Calculated properties

HfY2GeO7 [Cm], external pressure of 7.5 GPa; r2SCAN; calculated E_g: 2.95 eV
BN [F-43m]; HSE03; calculated E_g: 5.54 eV [experimental value: band gap = 6.0 eV (cubic, uncertainty 0.5 eV, X-ray emission spectra)]
IrPtNi2Si4 [Pm], +0.5% uniaxial strain along [001]; PBEsol; calculated E_g: 0.00 eV
antifluorite Li2Te, uniaxially strained by -4.5% along [001]; GW (G0W0 from PBE); calculated E_g: 3.47 eV
Pt3W [I4/mmm], (001) in-plane biaxial strain of -2.25%; PBE; calculated E_g: 0.00 eV
WPb3O5BrCl [Cmcm], under biaxial strain of -3% in the (010) plane, other dimensions fixed; PBEsol0; calculated E_g: 3.81 eV
Mg3CdO4 [Pm-3m], +2% biaxial strain in the (001) plane; HSE06@PBE; calculated E_g: 2.42 eV
Pt2Cu3Al5 [P4/mmm], +0.75% biaxial strain in the (001) plane; LDA; calculated E_g: 0.00 eV
chalcopyrite AlAgSe2, under biaxial strain of +3% in the (110) plane, other dimensions fixed; HSE06@PBE; calculated E_g: 1.94 eV [experimental value: unstrained AlAgSe2 (chalcopyrite, I-42d): band gap = 2.55 eV]
Zn3SSe2 [P-3m1], at 3 GPa; PBEsol; calculated E_g: 0.00 eV
ordered Sn0.5Ge0.25Si0.25O2 [Cmm2], (001) in-plane biaxial strain of +1%; HSE06@PBE; calculated E_g: 2.86 eV
cubic perovskite TaLiO3; PBE; calculated E_g: 2.38 eV [experimental value: TaLiO3 (R3c): band gap = 4.5 eV (UV absorption edge)]
LuF3 [P-3m1], uniaxially strained by -2.4% along [0001]; HSE06@PBE; calculated E_g: 9.90 eV
ordered Hf0.5Zr0.5O2 [Pmmn], (001) in-plane biaxial strain of +0.8%; HSE06@PBE; calculated E_g: 6.09 eV
ordered W0.5Mo0.5S2, nanosheet; HSE06; calculated E_g: 2.26 eV
Zn2SSe [P-4m2], -0.75% biaxial strain in the (110) plane; HSE06@PBE; calculated E_g: 2.52 eV
cubic ZrO2 [Fm-3m]; HSE06@PBE; calculated E_g: 5.37 eV [experimental value: band gap = 5.7 eV (cubic)]
Al3P2As [P3m1]; MS2; calculated E_g: 1.72 eV
Fe2CaP2 [I4/mmm], external pressure of 2.5 GPa; PBE; calculated E_g: 0.00 eV
Sb2STe2, nanosheet, in-plane strain: +1.2%, biaxial; PBE; calculated E_g: 0.74 eV
Ta2TiSi6 [C222], uniaxially strained by -1% along [010]; PBE; calculated E_g: 0.00 eV
ordered CdS0.5Se0.5 [P1]; WC; calculated E_g: 0.66 eV
cotunnite (PbCl2) [Pnma]; PBE; calculated E_g: 3.74 eV [experimental value: band gap = 4.86 eV (orthorhombic, 5 K, from n=1 and n=2 excitons, assumed hydrogenic, exciton series)]
cubic SrF2 [Fm-3m], -2.25% biaxial strain in the (001) plane, other dimensions held; GW (G0W0 from PBE); calculated E_g: 10.45 eV